Computed values

## Mn3Co8Si5 (Pm-3m)
r²SCAN results
mean atomic volume: 10.8 Å³ per atom

## ZrAgZn (P63/mmc)
r²SCAN results
mean atomic volume: 17.6 Å³ per atom

## In4SnO7 (Pmn2_1)
r²SCAN results
mean atomic volume: 17.9 Å³ per atom

## Cd3In2S6 (R3)
r2SCAN+rVV10 results
mean atomic volume: 25.7 Å³ per atom

## Li2SnV3O8 (Cc)
r2SCAN+U+rVV10 results
mean atomic volume: 10.2 Å³ per atom

## ZrTaTe4 (P-3m1)
r2SCAN+rVV10 results
mean atomic volume: 28.9 Å³ per atom

## stannite Ag2CdGeSe4 (I-42m)
r2SCAN+rVV10 results
mean atomic volume: 26.0 Å³ per atom

## scheelite-type KIO4
r²SCAN results
mean atomic volume: 17.2 Å³ per atom
experimental value: volume 17.49 Å³/atom (diffraction)